YAsS2 (space group Cm, no. 8) / HISS / calculated band gap: 2.01 eV
pyrite FeS2 (space group Pa-3, no. 205) / HSE06 hybrid DFT / calculated band gap: 2.30 eV
Sc2Ni2Si (space group Immm, no. 71), (001)-plane biaxial strain: -2.25% / HSE06 hybrid DFT / calculated band gap: 0.00 eV
CaZn7O8 (space group P3m1), +0.75% biaxial strain in the (10-10) plane / HSE06 hybrid DFT / calculated band gap: 2.78 eV
YPtSb (space group F-43m) / PBEsol0 / calculated band gap: 1.62 eV [lab value: band gap 0.16 eV (high-temperature resistivity)]
Zr6ScGa2C3 (space group C2/m, no. 12) / HISS / calculated band gap: 0.00 eV
Y3AlN (space group Pm-3m, no. 221) / HISS / calculated band gap: 0.00 eV
HfTa2Mo3C6 (space group P4/mmm, no. 123) / HSE06 hybrid DFT / calculated band gap: 0.00 eV